formula; symmetry; system; theory; remark; highest optical phonon frequency at Γ [cm^-1]; observed
CdRhPdZn; F-43m; -; r2SCAN; without LO-TO splitting; 198; -
Zr5NbAu2; P-4m2; -; HSE06; without LO-TO splitting; 266; -
monoclinic PtNiAl₂; Cm, monoclinic; -; PBEsol; without LO-TO splitting; 379; -
tetragonal RbMg₄P₃; P4/mmm, tetragonal; -; PBEsol; without LO-TO splitting; 358; -
orthorhombic Ca₂CdAsSb; Cmc2₁, orthorhombic; on the lattice of Ca2MgAsSb; r2SCAN; without LO-TO splitting; 220; -
orthorhombic ZrNbGe₂O₈; Immm, orthorhombic; at 5 GPa; PBEsol; without LO-TO splitting; 795; -
monoclinic In₃Ga₃Sb₂P₄; Cm, monoclinic; -0.8% biaxial strain in the (001) plane; PBEsol; without LO-TO splitting; 344; -
tetragonal YTiO; P4/nmm, tetragonal; -; r2SCAN; without LO-TO splitting; 352; -
monoclinic K₂Ag₂ThS₄; C2/m, monoclinic; -; HSE06; without LO-TO splitting; 286; -
monoclinic calcium peroxide; C2/c, monoclinic; -; PBEsol; without LO-TO splitting; 888; -
TiSi2-type RuAl₂; -; +1% biaxial strain in the (100) plane, other dimensions held; r2SCAN; without LO-TO splitting; 464; -
cubic HfIrCoAl; F4̄3m, cubic; -; HSE06; without LO-TO splitting; 276; -
monoclinic InAl₄Sb₄P; Cm, monoclinic; -; PET-MAD-S 1.6+D3(BJ) (machine-learned potential); without LO-TO splitting; 391; -
rhombohedral scandium(III) telluride; R3̄c, rhombohedral; -; PBEsol; without LO-TO splitting; 267; -
SnPbInI7; Cm; -; r2SCAN; without LO-TO splitting; 171; -
tetragonal tantalum tetrafluoride; I4/mmm, tetragonal; -1% biaxial strain in the (001) plane; LDA; without LO-TO splitting; 621; -
Rb2BaSn2Te4; C2/m; -; r2SCAN; without LO-TO splitting; 160; -
NbAl3; Pm-3m; -; PBEsol; without LO-TO splitting; 346; -
rhombohedral BeCd₂ZnTe₄; R3m, rhombohedral; -; r2SCAN; without LO-TO splitting; 463; -
β-hafnium molybdate; C2/c, monoclinic; +1% biaxial strain in the (001) plane; r2SCAN; without LO-TO splitting; 1026; -
monoclinic Nb₅Ga; P2/m, monoclinic; -1.5% uniaxial strain along [100]; PBEsol; "doubtful: it relaxed to a cell whose proportions differ from the given one's by over 8%; without LO-TO splitting"; 246; -
TaTiFe4; F-43m; -; PBEsol; without LO-TO splitting; 384; -
hexagonal Ni₃In₂Au; P6/mmm, hexagonal; -; MACE-MPA-0 (machine-learned potential); without LO-TO splitting; 222; -
rhombohedral In₄Al₃As₂Bi₅; R3m, rhombohedral; on the lattice of In4Al3As2Sb5; PET-OMat-S (machine-learned potential); without LO-TO splitting; 348; -
LiI; P-3m1; +1% uniaxial strain along [1-100], other dimensions held; rVV10; without LO-TO splitting; 285; LiI (Fm-3m): highest zone-centre phonon = 144 cm⁻¹ (film, far-infrared transmission)
monoclinic Pt₂SSe₃; Cm, monoclinic; at 4 GPa; r2SCAN+D3(BJ); without LO-TO splitting; 323; -
orthorhombic GeNb₃C₃Sn; Pmm2, orthorhombic; -; r2SCAN+rVV10; without LO-TO splitting; 668; -
tetragonal AcAgOS; P4/nmm, tetragonal; on the lattice of AcAgOSe; CAM-B3LYP; without LO-TO splitting; 444; -
tetragonal NaLi₂KI₄; I4̄2m, tetragonal; -; PBEsol; without LO-TO splitting; 274; -
hexagonal chromium diarsenide; P6̄m2, hexagonal; -; PBEsol; without LO-TO splitting; 351; -
Li3AgCl4; I-42m; -; r2SCAN; without LO-TO splitting; 376; -
trigonal Mn₇Al₂; P3̄m1, trigonal; -; PET-OMat-S (machine-learned potential); without LO-TO splitting; 392; -